{"formula": "CsAgZnSe2", "sg": "No. 67", "xc": "DFT (r2SCAN)", "electron effective mass m* [m0]": 0.28}
{"formula": "ordered Cd0.5Zn0.5O", "sg": "No. 122", "xc": "MACE-MPA-0 (machine-learned potential)", "enthalpy of formation [eV/atom]": -1.35}
{"formula": "C5H8S3", "sg": "No. 15", "xc": "rVV10", "remark": "without LO-TO splitting", "highest phonon wavenumber at q = 0 (without LO–TO splitting) [1/cm]": 3033}
{"formula": "Pd3Cu3Sn2", "sg": "No. 47", "xc": "PET-OMat-S (machine-learned potential)", "softest optical mode frequency at q = 0 (negative if unstable) [1/cm]": 66.78}
{"formula": "Ga2Al2NAs3", "sg": "P-4m2", "case": "+0.75% biaxial strain in the (001) plane", "xc": "DFT (r2SCAN)", "average volume per atom [Å³ per atom]": 19.6}
{"formula": "Cs2NbBr6", "sg": "No. 12", "xc": "MACE-MPA-0 (machine-learned potential)", "enthalpy of formation [eV/atom]": -1.53}
{"formula": "BaAl2Zr2O8", "sg": "P-3", "xc": "hybrid DFT (HSE06)", "theoretical Eg (direct) [eV]": 6.055, "hole conductivity effective mass (directional harmonic mean) [m0]": 4.265}
{"formula": "AlN", "sg": "Fm-3m", "case": "-3% uniaxial strain along [110]", "xc": "SCAN+rVV10", "average volume per atom [Å³ per atom]": 8.0, "lab value": "unstrained AlN (P63mc): volume 10.43 Å³/atom (diffraction)"}
{"formula": "TaNbPdTe6", "sg": "No. 8", "xc": "MS-B86bl", "density of states within about 0.2 eV of the Fermi energy [states/eV per atom]": 0.290}
{"formula": "HfTiRuCo", "sg": "No. 99", "xc": "TM", "enthalpy of formation [eV/atom]": -0.54}
{"formula": "ZrMn3Pd12", "sg": "P4/mmm", "xc": "SevenNet-0 (machine-learned potential)", "bulk modulus B [GPa]": 122}
{"formula": "C14H12N2S4", "sg": "P-1", "xc": "r2SCAN+D4", "theoretical band gap [eV]": 0.87}
{"formula": "DyRu2BP", "sg": "No. 63", "case": "(001)-plane biaxial strain: -1.5%", "xc": "hybrid DFT (HSE06)", "density of states within about 0.2 eV of the Fermi energy [states/eV per atom]": 0.332, "spin polarisation near the Fermi level [%]": -0.43, "maximum spin magnetic moment on a single atom [μB]": 5.020, "E_strain [meV per atom]": 10.02, "mean in-plane stress σ∥ (positive = tensile) [GPa]": -5.526}
{"formula": "Y4PdNi2Zn", "sg": "No. 166", "xc": "DFT-PBEsol", "softest optical mode frequency at q = 0 (negative if unstable) [1/cm]": 60.09}
{"formula": "La3Cu", "sg": "No. 44", "xc": "DFT (r2SCAN)", "average volume per atom [Å³ per atom]": 30.3}
{"formula": "CoAg4Cu3", "sg": "P3m1", "case": "+0.75% biaxial strain in the (10-10) plane", "xc": "MACE-MPA-0 (machine-learned potential)", "average volume per atom [Å³ per atom]": 15.2}